DFT results

compound  space group  system  experiment  method  remark  result
WTa  -  (100) thin film, approximately 10 Å thick, with Nb on the outermost Ta sites  -  RPBE  -  DOS near E_F (about ±0.2 eV) 1.295 states/eV per atom
PdSn  Pnma  (010) surface, 7.9 Å film  -  r²SCAN  -  DOS near E_F (about ±0.2 eV) 0.390 states/eV per atom
PtVSSe3  Pm  2D slab, layer number N = 1  -  LDA  -  DOS near E_F (about ±0.2 eV) 0.559 states/eV per atom; spin polarisation near the Fermi level 44.45 %; maximum atom-resolved spin moment 0.814 Bohr magnetons
MnAu2  I4/mmm  -  ordered moment 3.5 μB (for Mn)  PBE  -  DOS near E_F (about ±0.2 eV) 0.313 states/eV per atom; average Fermi velocity 8.067 10⁵ m/s; spin polarisation near the Fermi level -2.32 %; maximum atom-resolved spin moment 3.783 Bohr magnetons
RuOCl2  Immm  -  -  PBE+D3(BJ)  doubtful  DOS near E_F (about ±0.2 eV) 0.253 states/eV per atom
Al5Ga(100) surface  C2/m  18.1 Å thick film  -  r²SCAN  -  DOS near E_F (about ±0.2 eV) 0.412 states/eV per atom
B2 TiRu(110) surface  Pm-3m  12.9 Å thick film  -  PBEsol  -  DOS near E_F (about ±0.2 eV) 0.624 states/eV per atom
Mo3W2Ta2(110) surface  C2/m  13.1 Å thick film  -  r²SCAN  -  DOS near E_F (about ±0.2 eV) 0.641 states/eV per atom
Mo5W2(001) surface  C2/m  10.5 Å thick film  -  r2SCAN+SOC  -  DOS near E_F (about ±0.2 eV) 0.813 states/eV per atom
La2SbBi(11-20) surface  R-3m  6.9 Å thick film  -  PBE  -  DOS near E_F (about ±0.2 eV) 0.517 states/eV per atom
ordered Sn0.5Ge0.5(10-10) surface  P6_3/mmc  14.2 Å thick film  -  r²SCAN  doubtful  DOS near E_F (about ±0.2 eV) 0.569 states/eV per atom
MoWTa(110) surface  I4mm  6.7 Å thick film  -  PBEsol  -  DOS near E_F (about ±0.2 eV) 0.997 states/eV per atom
epsilon-SnAg3  Pmmn  -  -  PBEsol  -  DOS near E_F (about ±0.2 eV) 0.273 states/eV per atom
VNb2ScB4  Amm2  -  -  PBE  -  DOS near E_F (about ±0.2 eV) 0.472 states/eV per atom; polycrystalline shear modulus in the Voigt-Reuss-Hill approximation 171.3 GPa; VRH Young's modulus 407.4 GPa; ν_VRH 0.189; isotropic aggregate V_P 8.615 km s⁻¹; transverse wave speed c_T in a polycrystalline solid 5.335 km s⁻¹
Sn4As3  R-3m  -  -  PBEsol  doubtful  DOS near E_F (about ±0.2 eV) 0.335 states/eV per atom
PtLaGe(110) surface  I4_1md  4.6 Å thick film  -  PBEsol  -  DOS near E_F (about ±0.2 eV) 0.566 states/eV per atom
body-centered cubic columbium(001) surface  -  19.6 Å thick film  -  WC  -  DOS near E_F (about ±0.2 eV) 1.288 states/eV per atom
HfSnS2Se2  P2/m  sheet, 2 layers  -  PBE+D3(BJ)  doubtful  DOS near E_F (about ±0.2 eV) 0.139 states/eV per atom
Al2Cd  Immm  -  -  RPBE  doubtful: it relaxed to a cell whose proportions differ from the given one's by over 8%  DOS near E_F (about ±0.2 eV) 0.404 states/eV per atom; average Fermi velocity 11.92 10⁵ m/s; polycrystalline shear modulus in the Voigt-Reuss-Hill approximation 15.28 GPa; VRH Young's modulus 41.95 GPa; ν_VRH 0.373; isotropic aggregate V_P 4.012 km s⁻¹
CuAu-type PtNi(110) surface  -  15.4 Å thick film  -  PBE  -  DOS near E_F (about ±0.2 eV) 1.530 states/eV per atom; spin polarisation near the Fermi level -54.25 %; maximum atom-resolved spin moment 0.801 Bohr magnetons
VTaC2(110) surface  P4/mmm  4.4 Å thick film  -  r²SCAN  -  DOS near E_F (about ±0.2 eV) 0.451 states/eV per atom
delta′-niobium(III) nitride(10-10) surface  -  5.2 Å thick film  -  PBEsol  -  DOS near E_F (about ±0.2 eV) 0.756 states/eV per atom
Nb2CTe(100) surface  Imm2  9.6 Å thick film  -  PBE  -  DOS near E_F (about ±0.2 eV) 0.541 states/eV per atom
palladium diselenide(001) surface  Pa-3  6.2 Å thick film  -  PBE  doubtful  DOS near E_F (about ±0.2 eV) 0.263 states/eV per atom
Ta2NbSi6  C222  (001) surface, 6.6 Å film  -  PBEsol  -  DOS near E_F (about ±0.2 eV) 0.843 states/eV per atom
NiPt2CoSi2(11-20) surface  R3m  7.7 Å thick film  -  PBE  -  DOS near E_F (about ±0.2 eV) 0.701 states/eV per atom
triiron carbide  -  (100) thin film, approximately 8 Å thick, with Os on the outermost Fe sites  -  revPBE  -  DOS near E_F (about ±0.2 eV) 0.944 states/eV per atom; spin polarisation near the Fermi level -21.11 %; maximum atom-resolved spin moment 2.778 Bohr magnetons
NiFeB2(100) surface  Pmn2_1  9.2 Å thick film  -  r²SCAN  doubtful  DOS near E_F (about ±0.2 eV) 0.351 states/eV per atom
3R-NbS2  R3m  sheet, 1 layer  -  RPBE  -  DOS near E_F (about ±0.2 eV) 0.870 states/eV per atom
titanium disilicide  -  (001) thin film, thickness ≈ 9 Å  -  LDA  -  DOS near E_F (about ±0.2 eV) 0.777 states/eV per atom
FeMnSe2  P-4m2  2D slab, thickness of 4 layers  -  rev-vdW-DF2  -  DOS near E_F (about ±0.2 eV) 0.893 states/eV per atom; spin polarisation near the Fermi level 1.27 %; maximum atom-resolved spin moment 1.545 Bohr magnetons
Ge3Si2C3  P3m1  (11-20) surface, 6.6 Å film  -  PBE  doubtful  DOS near E_F (about ±0.2 eV) 0.150 states/eV per atom